Computed values

Crystal	Space group	Method	Cell volume per atom [Å³ per atom]	measured
ErScO2	R-3m	PBEsol	16.2	-
Ga4P3N	R3m	PBEsol	17.9	-
Sr3GeO	Imma, orthorhombic	MACE-MPA-0 (machine-learned potential)	25.8	Sr3GeO (Pnma): volume 25.73 Å³/atom (diffraction)
In2Al3As2Sb3	R3m	HSE06	28.9	-